Task: estimate the GGA-PBEsol result for the (11-20) surface of SnSeTe (space group P3m1) (6.2 Å film).
Answer: work function Φ 4.97 eV

Task: estimate the GGA-PBE result for FeCoSi4 (space group R-3m).
Answer: formation energy per atom -0.37 eV atom⁻¹

Q: What does GGA-PBE give for the (0001) surface of β-MoSi2 (space group P6222) (4.4 Å film)?
A: The E_surf is 2.05 J/m^2.

Task: estimate the DFT-LDA result for the (10-10) surface of wurtzite CdSe (space group P6_3mc) (15.2 Å film) (remark: doubtful: it includes the strain energy of another functional's geometry).
Answer: E_surf 0.45 J/m^2

Q: What does DFT-LDA give for InGaSb2 (space group P3m1) (remark: without LO-TO splitting)?
A: The highest-frequency Γ mode without LO–TO splitting is 211 cm-1.

Task: estimate the HSEsol result for the (010) surface of In2GaSb2As (space group Imm2) (13.3 Å film).
Answer: calculated direct band gap 0.553 eV

Q: What does DFT-LDA give for Al substituting for Si in orthorhombic SiSe2 (space group Ibam) (under +1% of biaxial strain in the (100) plane, 12.5% Al)?
A: The calculated maximum bandgap in the neighbourhood of the Fermi energy is 1.384 eV and the calculated electronic gap between occupied and empty levels is 0.000 eV.
Measurements on undoped SiSe2 (phase not stated) find a band gap of 2.4 eV.

Task: estimate the SevenNet-l3i5+D3(BJ) (machine-learned potential) result for ZnTe (space group P6_3mc).
Answer: mean atomic volume 28.3 Å³/atom
Experimentally, ZnTe (F-43m) has a volume of 28.22 Å³/atom (diffraction).

Task: estimate the r²SCAN result for P substituting for C (PC) in TaSiC2 (space group P-4m2) (1 in 16) (remark: doubtful: it includes the strain energy of another functional's geometry).
Answer: ΔE_sub -0.31 eV

Task: estimate the DFT-LDA result for As substituting for Se (AsSe) in 2H-WSe2 (under -0.5% of biaxial strain in the (0001) plane, 1 in 16) (remark: doubtful).
Answer: total spin moment m_s of the cell 0.001 Bohr magnetons and maximum atom-resolved spin moment 0.000 Bohr magnetons

Q: What does GGA-PBEsol give for the (100) surface of AuCuAl2 (space group P2_1/m) (12.4 Å film) (remark: doubtful: the k-mesh, or the interpolation on it, may be too coarse)?
A: The electronic DOS in a window of about ±0.2 eV centered on the Fermi energy is 0.253 states/eV per atom.

Q: What does GGA-PBE give for the (11-20) surface of NbVN2 (space group P3m1) (9.3 Å film)?
A: The electronic DOS in a window of about ±0.2 eV centered on the Fermi energy is 0.758 states/eV per atom.

Q: What does r²SCAN give for Hf substituting for Bi (HfBi) in BiRuO3 (space group R3c) (1 in 6) (remark: doubtful: it includes the strain energy of another functional's geometry)?
A: The ΔE_sub is -5.97 eV.

Q: What does HSE give for a sheet of GaSBr?
A: The VBM depth below vacuum is 6.91 eV.

Q: What does PBE+D3(BJ) give for a neutral vacancy on the O sublattice (VO) (next to 2 Cu and 2 Sn) in CuSn3O4 (space group Pmm2) (32-atom cell)?
A: The average nearest-neighbor outward relaxation at the defect site is -0.045 Å and the largest displacement of a host atom is 0.143 Å.

Task: estimate the PBE0@PBE result for the (101) surface of Ca4SiGe (space group P4/mmm) (16.4 Å film).
Answer: VBM depth below vacuum 3.41 eV

Task: estimate the HSE06@PBE result for a two-dimensional (2D) nanosheet of Mo2Te3S (space group Cm) (1 layer) (remark: doubtful).
Answer: E_vac − E_CBM 3.30 eV

Q: What does GGA-PBEsol give for a neutral vacancy on the Pd sublattice (VPd) in WPtPd (space group Imm2) (under -1.2% of biaxial strain in the (001) plane (on the ordered crystal's own axes), 27-atom cell)?
A: The average nearest-neighbor outward relaxation at the defect site is -0.035 Å and the largest displacement of a host atom is 0.086 Å.

Task: estimate the GGA-PBE result for the (001) surface of WTiO4 (space group P21/c) (7.5 Å film).
Answer: E_surf 1.14 J/m^2

Task: estimate the GGA-PBEsol result for SnSi5C6 (space group Cm).
Answer: mean atomic volume 11.2 Å³/atom

Task: estimate the GGA-PBE result for the (110) surface of RuCoGaAl (space group P4mm) (6.3 Å film).
Answer: mean NN distance 2.493 Å, film thickness t from the outermost nuclear positions 4.470 Å and shortest interatomic distance 2.409 Å

Q: What does r2SCAN+rVV10 give for the (100) surface of YAgTe2 (space group P-42_1m) (17.3 Å film) (remark: doubtful: it includes the strain energy of another functional's geometry)?
A: The E_surf is 0.62 J/m^2.

Q: What does GGA-PBE give for the (001) surface of CaWO4 (space group I41/a) (11.5 Å film)?
A: The E_surf is 0.41 J/m^2.

Task: estimate the GGA-PBE result for Ba3TaNbO8 (space group R3m).
Answer: formation energy referenced to the R-3m phases of Ba3Nb2O8 and Ba3Ta2O8 0.033 meV atom⁻¹

Q: What does GGA-PBEsol give for a slab cut parallel to the (001) plane of Sr2AuC (about 10 Å thick, with Hg for the outermost Au)?
A: The mean NN distance is 2.696 Å, the thickness between the outermost atoms is 7.846 Å and the nearest-neighbor distance between a substituted site and the rest of the film is 2.924 Å.

Q: What does GGA-PBE give for TiW (space group Cmmm) (remark: doubtful: it includes the strain energy of another functional's geometry)?
A: The formation energy per atom is 0.01 eV atom⁻¹.

Task: estimate the r²SCAN result for Bi substituting for Te (BiTe) (site 1 of 3) in Sn4Ge2Se3Te3 (space group Pm) (1 in 6).
Answer: ΔE_sub 0.90 eV

Task: estimate the GGA-PBE result for the (10-10) surface of Mg3SeTe2 (space group P6_3mc) (7.8 Å film).
Answer: VBM depth below vacuum 5.70 eV

Task: estimate the optB88-vdW result for the (110) surface of Hf2PtCu (space group P4/mmm) (9.4 Å film).
Answer: electronic DOS in a window of about ±0.2 eV centered on the Fermi energy 0.938 states/eV per atom

Q: What does MS2 give for a neutral O self-interstitial (O(i)) in HfGeO4 (space group Cmmm) (24-atom cell, from the pure elements) (remark: doubtful: it includes the strain energy of another functional's geometry)?
A: The formation enthalpy is 0.84 eV.

Q: What does GFN1-xTB (tight binding) give for Si2CGe (space group P3m1)?
A: The electronic DOS in a window of about ±0.4 eV centered on the Fermi energy is 0.106 states/eV per atom.

Task: estimate the GGA-PBEsol result for a neutral vacancy on the O sublattice (VO) (site 1 of 3) in GeTi3O8 (space group Immm) (36-atom cell).
Answer: average nearest-neighbor outward relaxation at the defect site 0.304 Å and largest displacement of a host atom 0.324 Å